Computed values

Formula & Symmetry & Case & Method & Remark & Result & experiment \\
\hline
Ir3Cu3Al2 & R-3m & - & PET-OMat-S (machine-learned potential) & - & lowest zone-center optical phonon frequency (negative if imaginary) -46.48 cm^-1 & - \\
PbZnTe2 & R-3m & - & PET-OMAD-S (machine-learned potential) & - & lowest zone-center optical phonon frequency (negative if imaginary) 30.86 cm^-1 & - \\
ordered Ga0.5Al0.5As & Pmc2_1 & - & GGA-PBEsol & - & lowest zone-center optical phonon frequency (negative if imaginary) 55.06 cm^-1 & - \\
Hg4Zn4S5Se3 & Cm & - & Stillinger-Weber (force field) & - & lowest zone-center optical phonon frequency (negative if imaginary) 43.20 cm^-1 & - \\
HfZrTa2S8 & P422 & - & PET-MAD-S 1.6 (machine-learned potential) & - & lowest zone-center optical phonon frequency (negative if imaginary) -68.07 cm^-1 & - \\
Mg4VN4 & P-43m & - & MACE-MPA-0 (machine-learned potential) & - & lowest zone-center optical phonon frequency (negative if imaginary) 171.2 cm^-1 & - \\
PtNiSi & Pm & - & MACE-MPA-0 (machine-learned potential) & - & lowest zone-center optical phonon frequency (negative if imaginary) 58.88 cm^-1 & - \\
chalcopyrite ZnSiAs2 & - & - & GGA-PBE & - & lowest zone-center optical phonon frequency (negative if imaginary) 73.22 cm^-1 & - \\
K2CdSe2O6 & R-3m & +0.5% biaxial strain in the (0001) plane & GGA-PBE & - & lowest zone-center optical phonon frequency (negative if imaginary) -53.21 cm^-1; direction-averaged optical dielectric constant 3.147; direction-averaged n(0) 1.774; birefringence (n_e − n_o) -0.219 & - \\
WMoS4 & P-6m2 & - & PBE+D3(BJ) & - & lowest zone-center optical phonon frequency (negative if imaginary) 33.83 cm^-1; direction-averaged optical dielectric constant 12.17; direction-averaged n(0) 3.489 & - \\
TaWMoRu & F-43m & - & GGA-PBEsol & - & lowest zone-center optical phonon frequency (negative if imaginary) 122.5 cm^-1 & - \\
TiInP2 & P4/mmm & - & rVV10 & - & lowest zone-center optical phonon frequency (negative if imaginary) -91.77 cm^-1 & - \\
C11b NbSi2 & - & -0.5% biaxial strain in the (001) plane & GGA-PBE & - & lowest zone-center optical phonon frequency (negative if imaginary) 267.8 cm^-1 & - \\
PbZnSSe & R3m & - & PET-MAD-S 1.6 (machine-learned potential) & - & lowest zone-center optical phonon frequency (negative if imaginary) 32.01 cm^-1 & - \\
Cs2SiF6 & Fm-3m & at 5 GPa & CHGNet 0.3.0 (machine-learned potential) & - & lowest zone-center optical phonon frequency (negative if imaginary) 73.17 cm^-1 & - \\
InN & - & - & GGA-PBE & - & lowest zone-center optical phonon frequency (negative if imaginary) 84.27 cm^-1 & - \\
ScBi2FeO6 & R3 & - & PET-OMat-S (machine-learned potential) & not the ground state & lowest zone-center optical phonon frequency (negative if imaginary) 81.62 cm^-1 & - \\
Ga4P2AsSb & R3m & on the lattice of In4P2AsSb & GFN1-xTB (tight binding) & - & lowest zone-center optical phonon frequency (negative if imaginary) 38.07 cm^-1 & - \\
MgAg2In & Fm-3m & on the lattice of LiAg2In & GGA-PBE & - & lowest zone-center optical phonon frequency (negative if imaginary) 98.70 cm^-1 & - \\
NbWS4 & - & 2D form & MACE-MPA-0 (machine-learned potential) & - & lowest zone-center optical phonon frequency (negative if imaginary) 104.0 cm^-1 & - \\
K2Na2OCl2 & I4/mmm & - & SevenNet-l3i5 (machine-learned potential) & - & lowest zone-center optical phonon frequency (negative if imaginary) -45.42 cm^-1 & - \\
HfV3O8 & P-4m2 & - & MACE-MPA-0 (machine-learned potential) & - & lowest zone-center optical phonon frequency (negative if imaginary) -128.3 cm^-1 & - \\
Cu2MgMn3O8 & R-3m & - & PET-OMat-S (machine-learned potential) & - & lowest zone-center optical phonon frequency (negative if imaginary) -81.54 cm^-1 & - \\
Pb2In2Se5 & P-3m1 & on the lattice of Pb2Bi2Se5 & LDA & - & lowest zone-center optical phonon frequency (negative if imaginary) 18.81 cm^-1 & - \\
CuAu-type In0.5Ga0.5As & - & +1% uniaxial strain along [110] & PET-OMat-S (machine-learned potential) & - & lowest zone-center optical phonon frequency (negative if imaginary) 54.42 cm^-1 & - \\
ordered Si0.5Ge0.25Sn0.25 & R3m & - & LDA & - & lowest zone-center optical phonon frequency (negative if imaginary) 61.05 cm^-1 & - \\
ordered AlAs0.5Sb0.5 & P-4m2 & - & GGA-PBE & - & lowest zone-center optical phonon frequency (negative if imaginary) 80.44 cm^-1 & - \\
AlB2N2P & Cm & -0.5% uniaxial strain along [001] & PBE+D3(BJ) & - & lowest zone-center optical phonon frequency (negative if imaginary) 178.3 cm^-1; direction-averaged optical dielectric constant 5.940; direction-averaged n(0) 2.437 & - \\
CuAl2 & P-3m1 & on the lattice of NiAl2 & GGA-PBEsol & - & lowest zone-center optical phonon frequency (negative if imaginary) 170.6 cm^-1 & - \\
Co4NiSi10 & C2/m & - & MACE-MPA-0 (machine-learned potential) & - & lowest zone-center optical phonon frequency (negative if imaginary) 119.0 cm^-1 & - \\
SnTe2 & Fd-3m & - & r²SCAN & - & lowest zone-center optical phonon frequency (negative if imaginary) 26.61 cm^-1 & - \\
4H-SiC & - & +1% biaxial strain in the (11-20) plane & GGA-PBEsol & - & lowest zone-center optical phonon frequency (negative if imaginary) 187.5 cm^-1; direction-averaged optical dielectric constant 7.259; direction-averaged n(0) 2.694 & unstrained SiC (4-layer polytype, P63mc): electronic permittivity 6.78 (along c, fit to measured refractive indices); unstrained SiC (4H, P63mc): refractive index 2.64 (at 600 nm) \\